First-principles data

cubic W3Hg (space group Pm-3n, no. 223); HSE06; theoretical energy band gap 0.00 eV
CaLa2SnO6 (space group R3); r2SCAN (remark: without LO-TO splitting); maximum zone-center phonon frequency (no LO-TO splitting) 639 cm^-1
monoclinic BeCd4Se2Te3 (space group Cm, no. 8); r²SCAN+rVV10; formation enthalpy -0.58 eV/atom
α-AgGaO2 (space group R-3m); QSGW; theoretical energy band gap 2.86 eV; vs experiment: optical gap = 2.4 eV (powder, optical onset)
rock-salt gallium telluride (space group Fm-3m, no. 225), +6.75% shear strain between [001] and [110]; HSE06; DOS within ~0.2 eV of E_F 0.385 states/eV per atom; average Fermi velocity 11.29 10⁵ m/s; tangential stress 0.663 GPa
rhombohedral Cd7S4Te3 (space group R3m, no. 160); r²SCAN+rVV10 (remark: doubtful: it includes the strain energy of another functional's geometry); formation enthalpy -0.65 eV/atom
tetragonal BaCaPt2N2 (space group P-4m2, no. 115); PBEsol; DOS within ~0.2 eV of E_F 0.287 states/eV per atom; VRH shear modulus G 49.90 GPa; Hill-averaged Young's modulus 130.3 GPa; stiffness matrix element C11 317.4 GPa; stiffness matrix element C12 69.75 GPa; stiffness matrix element C13 52.83 GPa
tetragonal CaIr2Al3 (space group P4/mmm, no. 123); TM; formation enthalpy -0.62 eV/atom
Na2GaAlO4 (space group I-4); TM; conduction-band effective mass 0.37 m_e
W5Mo4 (space group I4/mmm), at 2.5 GPa; r2SCAN; lowest optical phonon frequency at Γ (imaginary shown as negative) 121.5 cm^-1
monoclinic yttrium niobate (space group P2/c, no. 13); HISS; theoretical energy band gap 5.90 eV; vs experiment: YNbO4 (monoclinic fergusonite, C2/c): band gap = 4.55 eV (powder, UV-vis diffuse reflectance)
monoclinic Cd2La2CuAgP4 (space group Cm, no. 8); PBEsol; Θ_D (elastic) 285.9 K
GeAsSe (space group Pnna), +3% biaxial strain in the (001) plane; PET-MAD-S 1.6+D3(BJ) (machine-learned potential); average volume per atom 26.4 Å3/atom; vs experiment: unstrained GeAsSe (Pnna): volume = 24.94 Å³/atom (diffraction)
Mg2Ga3AlO8 (space group R3m), -2.25% biaxial strain in the (0001) plane, other dimensions held; PBEsol; strain energy E_s 15.06 meV atom⁻¹; half-trace of the in-plane stress tensor (compression negative) -11.12 GPa
orthorhombic In4AlP4Bi (space group Imm2, no. 44); PET-OMat-S (machine-learned potential); VRH shear modulus G 23.17 GPa; Hill-averaged Young's modulus 60.84 GPa; polycrystalline Poisson's ratio ν (Hill average) 0.313; polycrystalline longitudinal sound velocity 4.146 km s⁻¹; transverse wave speed c_T in a polycrystalline solid 2.163 km s⁻¹; Θ_D (elastic) 238.8 K
HfSn2GeO8 (space group Cmm2); PBEsol; transverse wave speed c_T in a polycrystalline solid 3.688 km s⁻¹; Θ_D (elastic) 541.7 K
monoclinic PoTeSe4 (space group P2/m, no. 10); r²SCAN+rVV10; ΔE_mix vs. R-3m TeSe2 and R-3m PoSe2 2.106 meV atom⁻¹
K6B2As3P (space group P1); MACE-MPA-0 (machine-learned potential); transverse wave speed c_T in a polycrystalline solid 1.850 km s⁻¹; Θ_D (elastic) 197.1 K
tetragonal Nb4CuGa (space group I422, no. 97); MACE-MPA-0 (machine-learned potential); lowest optical phonon frequency at Γ (imaginary shown as negative) 69.22 cm^-1
monoclinic MgCdSi2Sb2As2 (space group C2, no. 5); PET-OMAD-S (machine-learned potential); K_0 53 GPa
BaSi2 (space group P4332); HSE06; theoretical minimum direct energy gap 0.368 eV; vs experiment: BaSi2 (Pnma): smallest direct gap = 1.39 eV (film, 500 nm, 295 K, direct absorption edge from photocurrent spectrum)
Ba2YSbO6 (space group R-3); r2SCAN; VRH shear modulus G 85.43 GPa; Hill-averaged Young's modulus 214.2 GPa; stiffness matrix element C11 254.4 GPa; stiffness matrix element C12 87.23 GPa; stiffness matrix element C13 93.80 GPa
BaNiGa2 (space group R-3m), on the lattice of BaIrGa2; HSE12s; theoretical energy band gap 0.00 eV
L12 TiPd3 (space group Pm-3m), -1% biaxial strain in the (001) plane; r2SCAN; lowest optical phonon frequency at Γ (imaginary shown as negative) 133.8 cm^-1